Computed values

When trigonal GeSiC (No. 156) is calculated with PBEsol, the volume is 13.8 Å³/atom. When hexagonal HfB₂ (+1.5% uniaxial strain along [11-20]) is calculated with rev-vdW-DF2, the volume is 10.0 Å³/atom. Experimentally, unstrained HfB2 (P6/mmm) has a volume of 9.90 Å³/atom (diffraction). We ran PET-OMat-S (machine-learned potential) on orthorhombic SnGa₂ZnN₄ (No. 25) (remark: without LO-TO splitting) and found that its highest-frequency Γ mode without LO–TO splitting is 651 1/cm. When Cd2Pb2AsP2Sb (C2) is calculated with r2SCAN, the volume is 30.0 Å³/atom. When tetragonal AuTiZr (No. 107) is calculated with PBEsol, the volume is 18.5 Å³/atom. We ran PET-MAD-S 1.6 (machine-learned potential) on orthorhombic Pb₄MgS₅ (No. 71) and found that its E_f is -0.86 eV per atom. We ran PBEsol on orthorhombic Ga₂Ca₂O₅ (No. 69) (remark: doubtful) and found that its hole effective mass mh* harmonically averaged over directions is 1.386 m_e. When tetragonal CaSr₃H₈ (No. 139) is calculated with HSE12s, the elastic stiffness constant C13 is 18.44 GPa, the elastic stiffness constant C33 is 80.16 GPa, the elastic stiffness constant C44 is 26.68 GPa, the νH is 0.209, the longitudinal wave velocity of the polycrystalline aggregate is 5.301 km s⁻¹ and the vt (polycrystal) is 3.215 km s⁻¹.